1. Ti3InN [Pmmm, No. 47]: SCAN volume 14.9 Å³ per atom
2. CdHg3Zn2Te6 [P3m1]: DFT (r2SCAN) volume 33.1 Å³ per atom
3. TiV3C2 [P3m1], on the lattice of TiTa3C2: DFT (r2SCAN) mean distance to the nearest neighbour 2.103 Å, mean distance from the V site to its 3 nearest neighbours 2.092 Å
4. aluminium oxide [R3m, No. 160], -1.5% isotropic strain within the (0001) plane: GLLB-SC calculated band gap 7.75 eV; vs measured: unstrained Al2O3 (R-3c): band gap = 9.0 eV
5. SrPdH6 [R-3m, No. 166]: PET-MAD-S 1.6 (machine-learned potential) volume 10.4 Å³ per atom
6. Na3Au3H4F2 [Cm, No. 8]: hybrid DFT (HSE06) calculated smallest direct gap 3.122 eV
7. ordered MgS0.5Te0.5 [R-3m, No. 166]: hybrid DFT (HSE06) volume 21.6 Å³ per atom
8. SnMoS3Te [P3m1, No. 156], under 4 GPa: DFT (LDA) (remark: doubtful) density of states within about 0.2 eV of the Fermi level 0.357 states/eV per atom